Calculations on MgGeN2 [R3m] (at 5 GPa) with DFT-PBE yield a calculated direct gap Eg,dir of 0.264 eV. In the lab, MgGeN2 (Pna21) shows a band gap of 4.28 eV (film, optical transmittance). Calculations on lanthanum lutetium oxide [P3m1] ((0001) in-plane biaxial strain of -0.75%) with GW (G0W0 from PBE) (remark: doubtful: the result may have an error that comes from the set-up or the analysis) yield a calculated direct gap Eg,dir of 5.125 eV. Experiment gives unstrained LaLuO3 (perovskite, Pnma) an optical gap of 5.6 eV.